First-principles data

[r²SCAN] L12 Al3Li: calculated VBM–CBM gap = 0.00 eV
[r²SCAN] TiLi4GeO6 (space group Cm): calculated VBM–CBM gap = 4.60 eV
[HSE] ZnBeSi2O6 (space group R-3): calculated VBM–CBM gap = 6.09 eV
[HSE] rock-salt YN (space group Fm-3m): calculated VBM–CBM gap = 1.08 eV [expt.: band gap = 1.5 eV]
[DD-r²SCANH with spin-orbit coupling] HfCs2BrCl5 (space group Cm): calculated VBM–CBM gap = 6.70 eV
[GW (G0W0@r²SCAN)] TlSbSe2 (space group R3m), start: r²SCAN: calculated VBM–CBM gap = 0.47 eV [expt.: TlSbSe2 (monoclinic, P21): band gap = 0.82 eV (single crystal)]
[r²SCAN+rVV10] MgAsSe2I (space group C2/m): calculated VBM–CBM gap = 1.03 eV
[r²SCAN+rVV10] Cu3K2S3 (space group P-62m): calculated VBM–CBM gap = 0.00 eV
[HSE] AgCsO (space group I4/mmm): calculated VBM–CBM gap = 2.75 eV
[HSE] InBiO3 (space group Pna21): calculated VBM–CBM gap = 4.23 eV
[optB86b-vdW] NbO2I (space group P21/m): calculated VBM–CBM gap = 0.77 eV
[DD-r²SCANH with spin-orbit coupling] LiY3SiSe7 (space group P63): calculated VBM–CBM gap = 2.95 eV
[an optimally tuned hybrid with spin-orbit coupling] BaI2 (space group R3m): calculated VBM–CBM gap = 5.15 eV
[HSE06+D3] Sn2TeI2 (space group R-3m): calculated VBM–CBM gap = 1.13 eV
[HSE] ZnPtS2 (space group P42/mmc): calculated VBM–CBM gap = 1.75 eV
[HSE] HgRbBr (space group P4/nmm): calculated VBM–CBM gap = 4.25 eV
[r²SCAN] LaIr2Ge2 (space group I4/mmm): calculated VBM–CBM gap = 0.00 eV [expt.: LaIr2Ge2 (P4/nmm): band gap = 0 eV (a metal, no gap)]
[r²SCAN+rVV10] GeSi (space group P63mc): calculated VBM–CBM gap = 0.69 eV [expt.: Si0.5Ge0.5 (alloy, amorphous): optical gap = 1.45 eV (film, hydrogenated a-Si,Ge:H, about 50 at.% Ge, glow discharge, Tauc plot)]
[HSE] YCa2AgS4 (space group Cmmm): calculated VBM–CBM gap = 3.06 eV
[HSE] CsSnCl3 (space group R3m): calculated VBM–CBM gap = 1.70 eV [expt.: CsSnCl3 (phase not stated): band gap = 2.8 eV]
[HSE] LuTlS2 (space group R-3m): calculated VBM–CBM gap = 1.75 eV
[GGA-PBE] UFe3B2 (space group P6/mmm): calculated VBM–CBM gap = 0.00 eV
[HSE] Li2GaBi (space group Fm-3m): calculated VBM–CBM gap = 0.00 eV
[r²SCAN] RhTlS2 (space group R-3m): calculated VBM–CBM gap = 0.00 eV
[r²SCAN+rVV10] Cd2B2O5 (space group P-1): calculated VBM–CBM gap = 3.16 eV
[HSE] ScSr2O3Cl (space group I4mm): calculated VBM–CBM gap = 5.31 eV
[GGA-PBE] Sn2In2Ca (space group Cmmm): calculated VBM–CBM gap = 0.00 eV
[an optimally tuned hybrid with spin-orbit coupling] HBTeO4 (space group P1): calculated VBM–CBM gap = 6.03 eV
[HSE] RbBaLaTi3O9 (space group Cm): calculated VBM–CBM gap = 3.06 eV
[HSE] BiRbTe2 (space group R-3m): calculated VBM–CBM gap = 1.60 eV
[r²SCAN] HgNiSr4 (space group F-43m): calculated VBM–CBM gap = 0.00 eV
[r²SCAN+rVV10] ZrPdCl6 (space group C2/m): calculated VBM–CBM gap = 1.24 eV